Benchmark for C8H10ClN3O (P-1)

Volume
- calculated, BEEF-vdW: 11.2 Å³/atom
- calculated, rVV10: 9.935 Å³/atom
- calculated, r²SCAN+D3(BJ): 9.896 Å³/atom
- calculated, r²SCAN+rVV10: 9.8 Å³/atom
- lab: 10.06 Å³/atom (150 K, diffraction)